Simulation summary

CsZnTlH4 (I4mm) | PET-MAD-S 1.6 (machine-learned potential) | mean atomic volume 17 Å3/atom
GaS (Fmm2) | rVV10 | mean atomic volume 23 Å3/atom [lab value: GaS (P63/mmc): volume = 21.57 Å³/atom (diffraction)]